Computed values

With hybrid DFT (HSE06), we obtain for beta-KSiH3 a theoretical E_gap of 3.24 eV.
With DFT (r2SCAN), we obtain for Li2LuAsS (space group P3m1) an average volume per atom of 18.8 Å3/atom.
Calculations on triclinic VP2O7 (space group P1) with r2SCAN+U yield a largest atomic magnetic moment of 0.79 Bohr magnetons, a μ_0M_s of 0.00 T and a FM stabilisation energy against the most favourable competing order of -2 meV per magnetic atom.
Experiment gives TlSbO3 (P6322) a volume of 17.40 Å³/atom (diffraction). Calculations on rhombohedral TlSbO3 (space group R-3) with rev-vdW-DF2 yield an average volume per atom of 18.1 Å3/atom.
With r2SCANh, we obtain for monoclinic CsTeO2F (space group Cm) an average volume per atom of 21.2 Å3/atom.
Calculations on Bi2AcO4I (space group P4/mmm) with r2SCAN+rVV10 yield a magnetization M of 0.00 μ_B/atom.
Calculations on monoclinic Nb3F14 (space group C2/m) with DFT (r2SCAN) yield a ferromagnetic stabilization energy at fixed geometry of -11.4 meV per magnetic atom, a change in E_AFM − EFM per 1% volume expansion of 0.13 meV per magnetic atom and a ratio of local moment magnitudes in the ferromagnetic state to those in the antiferromagnetic state of 1.11.
Calculations on monoclinic La2CI2 (space group P2/m) with r2SCAN+rVV10 yield a mass density of 5.34 g cm⁻³ and a crystal binding energy relative to isolated atoms of 4.97 eV atom⁻¹.
With DFT (r2SCAN), we obtain for trigonal Y2Mg3Sb4 (space group P-3m1) a magnetization M of 0.00 μ_B/atom.
With r2SCAN+rVV10, we obtain for CsNiBr3 (space group P63/mmc) a bulk elastic modulus of 28 GPa.
With DFT (PBE), we obtain for Cr3MnB4 (space group Pmm2) an average volume per atom of 8.3 Å3/atom.
With r2SCANh, we obtain for LiMgSb (space group P63mc) a theoretical E_gap of 1.89 eV.
With DFT (r2SCAN), we obtain for tetragonal FeNi2Zn (space group I4/mmm) a largest atomic magnetic moment of 3.11 Bohr magnetons, a μ_0M_s of 1.05 T, a magnitude of the spin polarization at the Fermi level of 5 % and a FM stabilisation energy against the most favourable competing order of 70 meV per magnetic atom.
With DFT (PBE), we obtain for rhombohedral Nb3Mo3Rh2 (space group R32) an average volume per atom of 16.3 Å3/atom.
In experiments on KTcO4 (I41/a), the formation enthalpy is -1.766 eV/atom (assessed cycle from measured solution and combustion enthalpies). Calculations on scheelite-type KTcO4 with r2SCAN+rVV10 yield a ΔEf of -1.86 eV atom⁻¹.
Calculations on tetragonal CrIrSbO6 (space group P-42_1m) with DFT (r2SCAN) yield a mass density of 7.93 g cm⁻³, an energy relative to competing phases of 39 meV atom⁻¹ and a crystal binding energy relative to isolated atoms of 4.94 eV atom⁻¹.
Calculations on tetragonal RbAuSe2 (space group P4/mbm) with HSEsol yield a theoretical min. direct gap of 2.16 eV, a mass density of 6.28 g cm⁻³ and an energy relative to competing phases of -34 meV atom⁻¹.
Calculations on HfMn3Rh4 (space group R-3m) with DFT (r2SCAN) yield a magnetization M of 1.69 μ_B/atom.
With r2SCAN+rVV10, we obtain for orthorhombic IF3 (space group Pnma) an average volume per atom of 17.2 Å3/atom.
With DFT (PBE), we obtain for rhombohedral LiNdS2 (space group R-3m) a ΔEf of -1.79 eV atom⁻¹.
With hybrid DFT (HSE06), we obtain for cubic CsTcBr3 (space group Pm-3m) a theoretical E_gap of 2.71 eV.
As measured, As2Se2S (amorphous) has an optical gap of 1.94 eV. With HSE06+D3, we obtain for triclinic As2Se2S (space group P1) a theoretical E_gap of 1.05 eV.
Calculations on LuAcO3 (space group Imma) with DFT-LDA yield an average volume per atom of 14.6 Å3/atom.
Calculations on tetragonal MnZnGe (space group P4/nmm) with DFT (r2SCAN) (remark: the magnetic order is undecided) yield a magnetization M of 1.09 μ_B/atom.